Simulation summary

- Ca3Ag3P2As (P-62m): PET-MAD-S 1.6 (machine-learned potential) lowest zone-center optical phonon frequency (negative if imaginary) 73.79 cm^-1
- B1 RbF: HSEsol theoretical band gap 7.6 eV [expt.: band gap 10.3 eV (NaCl structure)]
- CoF2 (P42/mnm): PBEsol average volume per atom 11 Å^3/atom [expt.: volume 11.68 Å³/atom (diffraction)]
- ferroelectric LiTaO3 (R3c), (11-20) surface, 5.2 Å film: PBE electron affinity (EA) 2.5 eV
- SrHfSb2Te2 (Pmm2), neutral Hf interstitial, under -0.75% of biaxial strain in the (100) plane (on the ordered crystal's own axes), 24-atom cell, from the pure elements: PBEsol (remark: doubtful) defect formation enthalpy ΔHf 0.5 eV
- Ba2ZrSnO6 (Fm-3m), N substitutional on O (NO), substituted fraction x = 1/24: RPBE net μ_spin per cell 1 Bohr magnetons, maximum site-projected spin moment 0.748 Bohr magnetons
- ordered Ga0.5Al0.5Sb(010) (Pmc2_1), slab thickness = 22.7 Å: PBE E_vac − E_VBM 4.6 eV
- TiAgZn3P4 (P-43m), C substitutional on P (CP), substituted fraction x = 1/16: PBE (remark: doubtful: the average over energy may be far from the value at the Fermi level itself, and can even change the other way) near-Fermi-level density of states (DOS, window half-width ≈ 0.4 eV) 0.422 states/eV per atom
- Cd3SSeTe (P3m1), neutral Se self-interstitial (Se_i), pure-element reservoirs, 24-atom supercell: PBE defect formation enthalpy ΔHf 1.3 eV
- rock salt ZnO(001) (Fm-3m), slab thickness = 10.7 Å: PBE+D3(BJ) theoretical band gap 0.8 eV [expt.: bulk ZnO (phase not stated): band gap 3.35 eV (bulk, listed as optical band gap)]
- 2H-SnS2, sheet, 2 monolayers: HSE06 E_vac − E_VBM 7.3 eV [expt.: SnS2 (P-3m1): ionisation energy 6.54 eV]
- Cd2Zn3Se4Te(100) (Imm2), slab thickness = 8.5 Å: PBE specific surface energy 0.2 J/m2